At the HSEsol level, ZnCa (11-20) (space group R-3m, no. 166) (film thickness 4.3 Å) shows a workfunction of 3.0 eV.
At the hybrid DFT (HSE06) level, SnAg2Y2 (100) (space group P4/mbm, no. 127) (film thickness 3.8 Å) shows a workfunction of 3.6 eV.
At the rMS-RPBEl level, OsLaGe3 (100) (space group I4mm, no. 107) (film thickness 13.2 Å) (remark: doubtful: it includes the strain energy of another functional's geometry) shows a surface energy σ of 1.2 J m⁻².
At the r²SCAN+SOC level, Pb substituting for Sn (site 3 of 4) in La3Ru2Sn7 (space group P2/m) (1 in 14) (remark: doubtful: it includes the strain energy of another functional's geometry) shows a substitutional energy of 0.5 eV.
At the r²SCAN-L level, ordered ReO3-type ZrFeF6 shows an electronic density of states near the Fermi level (within about 0.4 eV) of 0.510 states/eV per atom, a spin polarization near the Fermi level of -100 % and a highest spin magnetic moment among all atomic sites of 3.706 μ_B.
According to hybrid DFT (HSE06), the neutral Cu vacancy in In7Cu3 (space group Im-3m, no. 229) (40-atom host supercell, Cu-rich regime) (remark: doubtful: it includes the strain energy of another functional's geometry) has an E_f of 0.1 eV.
At the hybrid DFT (HSE06) level, the neutral Br vacancy in TlYGeBr6 (space group P312, no. 149) (supercell size: 27 atoms) shows an average outward relaxation of the first-neighbor shell around the defect of -0.182 Å and a largest displacement magnitude among host-lattice atoms of 0.572 Å.
According to hybrid DFT (HSE06), a 2D sheet of CoSb2O3Br2 has an ionization potential of 6.9 eV.
According to WC, FeRuSrO6 (11-20) (space group P312, no. 149) (film thickness 10.1 Å) (remark: doubtful) has a magnetic moment per atom of 0.2 μB/atom.
At the hybrid DFT (HSE06) level, Si at the As position in Y5As3 (space group P-31m, no. 162) (1 out of 18) shows a substitutional energy of 1.1 eV.
At the DFT (LDA) level, Al4Ni2RhIr (110) (space group P4/mmm, no. 123) (film thickness 10.4 Å) (remark: doubtful: it includes the strain energy of another functional's geometry) shows a surface energy σ of 2.2 J m⁻².
At the DFT (r2SCAN) level, Zn4Mg2Se3Te3 (space group Cm, no. 8) shows a cell parameter a of 15.73 Å, a b-axis lattice constant of 4.232 Å and a unit-cell edge length c of 10.11 Å.
According to TASK, the (101) surface of Mg5Au3 (space group I4/mcm) (11.9 Å film) has a workfunction of 3.5 eV.
At the hybrid DFT (HSE06) level, NiK2Cl4 (100) (space group I4/mmm, no. 139) (film thickness 11.8 Å) shows a highest spin magnetic moment among all atomic sites of 1.732 μ_B.
At the hybrid DFT (HSE06) level, BiAgSrSe3 (010) (space group P21/m, no. 11) (film thickness 10.4 Å) shows a computed band gap of 2.2 eV.
According to hybrid DFT (HSE06), In substituting for Ga in chalcopyrite AgGaS2 (space group I-42d) (10% In) has a computed largest energy gap near the Fermi level of 2.143 eV and a computed E_LUMO − E_HOMO of 2.143 eV. As measured, undoped AgGaS2 (I-42d) has a band gap of 2.65 eV.
At the hybrid DFT (HSE06) level, La6SiP2S3 (space group C2/m, no. 12) shows an electronic density of states near the Fermi level (within about 0.4 eV) of 0.270 states/eV per atom.
According to MACE-MPA-0 (machine-learned potential), AlMnCrTi (110) (space group F-43m, no. 216) (film thickness 4.2 Å) has a surface energy σ of 1.9 J m⁻².
According to vdW-DF3-opt2, the (10-10) surface of Y3RhAl3Sn2 (space group P-62m) (18.6 Å film) has an electronic density of states near the Fermi level (within about 0.2 eV) of 0.401 states/eV per atom.
According to DFT (PBEsol), VMgO3 (010) (space group Cmcm, no. 63) (film thickness 5.1 Å) has a magnetic moment per atom of 0.2 μB/atom.
According to r²SCAN+SOC, neutral antisite Sn on the Ca sublattice in SnInLaCa (space group F-43m, no. 216) (32-atom cell, μi = μi(pure element)) (remark: doubtful) has an E_f of 1.1 eV.
At the LDA+U level, the neutral F vacancy in MnVRb2F6 (space group Fm-3m, no. 225) (supercell size: 30 atoms) shows a computed largest energy gap near the Fermi level of 0.542 eV and a computed E_LUMO − E_HOMO of 0.542 eV.
At the DFT (r2SCAN) level, Sn at the Al position in AlIr2NbCa (space group I-4m2, no. 119) (1 out of 5) shows an electronic density of states near the Fermi level (within about 0.4 eV) of 0.708 states/eV per atom.
According to r²SCAN+SOC, Al4RhLa2Ge2 (100) (space group I4/mmm, no. 139) (film thickness 8.5 Å) has an electronic density of states near the Fermi level (within about 0.2 eV) of 0.478 states/eV per atom.